DFT results

We ran r2SCAN+rVV10, averaged at 300 K on BS (boron monosulfide) (P4_2/m) and found that its mean hole mass is 0.57 mₑ. Measurements on BS (R-3m) find a hole mass of 0.93 m_e (in the basal plane, 295 K, micro-ARPES).
We ran a calculation of effective masses (r2SCAN on HSE06's structure, without spin-orbit coupling) on chalcopyrite-type zinc tin phosphide and found that its mean hole mass is 0.42 mₑ, its density-of-states mass of the electrons is 0.10 mₑ, its electron mass in the lightest direction is 0.11 mₑ, its electron mass in the heaviest direction is 0.11 mₑ, its electrons' distance to the next band at their edge is 0.43 eV and its density-of-states mass of the holes is 1.20 mₑ.
When Ag2PdCl6 (P-31m) is calculated with r2SCAN, averaged at 300 K, the mean hole mass is 1.063 mₑ.
We ran r2SCAN+rVV10, averaged at 300 K on SrY2Se4 (P2/m) and found that its mean hole mass is 0.83 mₑ.